Computed values

| crystal | space group | case | functional | remark | result | observed |
|---|---|---|---|---|---|---|
| Ti3TaIr2 | Cmmm | - | r2SCAN+rVV10+SOC | - | volume 15 A^3/atom | - |
| NiAs-type SnCu | - | +1.2% isotropic strain within the (10-10) plane | r²SCAN | - | volume 19 A^3/atom | unstrained SnCu (P63/mmc): volume = 19.33 Å³/atom (diffraction) |
| BiGaSO6 | P312 | - | GGA-PBEsol | doubtful: two programs disagree under PBEsol | static relative permittivity 35 | - |
| Al4PAs3 | R3m | P = 4 GPa | HSE | - | calculated band gap 2.0 eV | - |
| Ce2O2Te | P-3m1 | - | GGA-PBEsol | - | E_form -2.8 eV atom⁻¹ | - |
| MgCdPt2In2 | P-4m2 | -2% isotropic strain within the (001) plane | r²SCAN | without LO-TO splitting | maximum zone-center phonon frequency (no LO-TO splitting) 242 cm^-1 | - |
| LaAu2Zn3 | P6/mmm | - | SevenNet-l3i5 (machine-learned potential) | - | modulus of rigidity (Hill average) 22.36 GPa; Young's modulus (Voigt–Reuss–Hill average) 61.93 GPa; elastic stiffness constant C11 116.7 GPa; elastic stiffness constant C12 74.48 GPa; elastic stiffness constant C13 73.94 GPa; elastic stiffness constant C33 131.8 GPa | - |
| D022 VPd3 | - | -2% isotropic strain within the (001) plane | r²SCAN | - | volume 14 A^3/atom | unstrained VPd3 (I4/mmm): volume = 14.34 Å³/atom (diffraction) |
| SnGe3Si | Imm2 | - | PET-OMAD-S (machine-learned potential) | without LO-TO splitting | maximum zone-center phonon frequency (no LO-TO splitting) 441 cm^-1 | - |
| Zn2SnGeAs4 | I-4 | - | r²SCAN | - | E_form -0.2 eV atom⁻¹ | - |
| V3Hg | Pm-3n | - | SevenNet-0 (machine-learned potential) | - | volume 16 A^3/atom | - |
| CuAgCoBr4 | I-4 | uniaxial strain ∥ [110]: +3%, transverse dimensions constant | HSE | - | total magnetic moment per atom 0.4 μB per atom | - |
| Hf3Zn2In | P4/mmm | +0.5% uniaxial strain along [001] | optB88-vdW | - | DOS within ~0.2 eV of EF 0.771 states/eV per atom | - |
| Ca3Al | Pm-3m | - | WC | doubtful | DOS within ~0.2 eV of EF 1.388 states/eV per atom | - |
| Sc3Te2Se | P-3m1 | uniaxially strained by -1.5% along [0001] | MACE-MPA-0 (machine-learned potential) | without LO-TO splitting | maximum zone-center phonon frequency (no LO-TO splitting) 200 cm^-1 | - |
| Mg3Cd2HgS6 | P3m1 | - | PET-OMat-S (machine-learned potential) | - | elastic stiffness constant C44 16.83 GPa; VRH Poisson's ratio 0.350; vL (polycrystal) 4.467 km/s; polycrystalline transverse sound velocity 2.146 km/s; Debye temperature ΘD from the average sound velocity 246.5 K | - |